As measured, Sm3CuGeS7 (P63) has a band gap of 2.29 eV (hexagonal, approximate). r²SCANh gives Sm3CuGeS7 (P6_3) (remark: 4f levels left out) a calculated least direct gap of 2.84 eV and a calculated band gap with spin-orbit coupling of 2.59 eV. r2SCAN gives Ho2S(201) (Pnma) a work function of 3.33 eV. r2SCAN gives Zr4Os2In5 (P2/m) a density of 9.30 g/cm³, an energy above competing phases of 36 meV/atom, a cohesive energy of 5.06 eV/atom and a states at Fermi level of 0.54 per eV per atom. HSE06 gives Y3O4Br (Cmcm) a lattice thermal conductivity along a at 300 K by the Boltzmann equation in HSE06 of 7.17 W/(m K), a lattice thermal conductivity along b at 300 K by the Boltzmann equation in HSE06 of 3.88 W/(m K), a lattice thermal conductivity along c at 300 K by the Boltzmann equation in HSE06 of 6.16 W/(m K), a free path beyond which half of the heat is carried at 300 K by the Boltzmann equation in HSE06 of 11.8 nm, a mean lattice thermal conductivity with one isotope of each element at 300 K by the Boltzmann equation in HSE06 of 5.76 W/(m K) and a share of the heat-carrying phonons' scattering that is by four-phonon collisions at 300 K by the Boltzmann equation in HSE06 of 10.2 %. AMSET without the carriers' screening of phonons (r²SCAN's bands fitted to HSE06's, with spin-orbit coupling) predicts that TiNb3O6 (R-3) has a share of polar phonons in the pure crystal's scattering of holes at 900 K of 94 %, a ratio of the best axis's peak power factor with holes at 900 K by AMSET to the worst axis's at that doping of 10.3, a peak power factor with holes at 900 K by AMSET along the best axis of 4.9 μW/(cm K²), a conductivity with 10¹⁹ holes per cm³ at 900 K by AMSET of 2 S/cm and a mobility with 10¹⁹ holes per cm³ at 900 K by AMSET of 1 cm²/(V s). r²SCAN with the coupling to phonons gives Sc2SbO (Pmmn) a Sommerfeld coefficient γ in r2SCAN of 5.16 mJ/(mol K²). phonons at Γ and the response to a field (r²SCAN) gives Sc2SeS2 (C2/m) (temperature: 300, bands: hse06, carriers: holes, doping: 19) a static permittivity, as AMSET was given it of 19.7 and a polar phonon's effective energy of 44 meV. r²SCAN+rVV10 gives Ba2AuBi(111) (Fm-3m) a surface energy of 0.55 J/m². r2SCAN predicts that SrNiAl4(001) (Pmma) (NM calculation) has a surface energy of 0.85 J/m². r²SCAN+rVV10 gives Ba2HgS3 (Pnma) a volume of 27.9 Å³ per atom. r²SCAN+rVV10 predicts that Pd3AgBi (P2_1/m) has a density of 12.41 g/cm³, an energy above competing phases of 22 meV/atom, a cohesive energy of 4.00 eV/atom and a states at Fermi level of 0.42 per eV per atom. r2SCAN gives ScNbGe (P4/nmm) a formation energy of -0.73 eV per atom. r2SCAN gives ThPtGa (P-62m) a product of λ and the phonons' mean square energy of 42.1 meV² and a logarithmic mean energy of the phonons that couple in r2SCAN of 9.3 meV. r2SCAN predicts that KAg3Al2 (Cmcm) has a density of 5.17 g/cm³, an energy above competing phases of -28 meV/atom, a cohesive energy of 2.89 eV/atom and a states at Fermi level of 0.23 per eV per atom. AMSET without the carriers' screening of phonons (r²SCAN's bands fitted to HSE06's, with spin-orbit coupling) predicts that chalcopyrite AgInS2 (I-42d) has a share of polar phonons in the pure crystal's scattering of electrons at 600 K of 93 %, a ratio of the best axis's peak power factor with electrons at 600 K by AMSET to the worst axis's at that doping of 1.0, a peak power factor with electrons at 600 K by AMSET along the best axis of 4.4 μW/(cm K²), a conductivity with 10¹⁹ electrons per cm³ at 600 K by AMSET of 135 S/cm and a mobility with 10¹⁹ electrons per cm³ at 600 K by AMSET of 84 cm²/(V s). r2SCAN gives SrCaZn2 (Pmc21) a volume of 29.0 Å³ per atom. r²SCAN+rVV10, with independent particles gives Hg4Te3Se (Pmn2_1) a film's extinction coefficient k at 248 nm of 1.00 and a film's refractive index n at 248 nm of 2.17. r2SCAN gives Ag2HgGeSe2S2 (C2) a bulk modulus of 48 GPa. r2SCAN predicts that Ti2C (R-3m) (no spin) has a shear modulus of 68.9 GPa and a Young's modulus of 178 GPa. r2SCAN predicts that Sr4V4O11(101) (C2/m) has a surface energy of 1.11 J/m². r2SCAN predicts that Zr3CBi (Cmcm) has a density of 8.42 g/cm³, an energy above competing phases of -42 meV/atom, a cohesive energy of 6.11 eV/atom and a states at Fermi level of 0.45 per eV per atom. r²SCAN+rVV10 gives MnIrO4 (I41md) a density of 8.73 g/cm³, an energy above competing phases of 20 meV/atom and a cohesive energy of 5.26 eV/atom. As measured, YAl3 (P63/mmc) has a formation enthalpy of -186 kJ/mol (give or take 0.019, at 298 K, by high-temperature Calvet calorimetry). r2SCAN gives L12 YAl3 a formation energy of -0.44 eV per atom. r2SCAN predicts that Mg5VO6 (C2/m) has a shear modulus of 130 GPa and a Young's modulus of 312 GPa.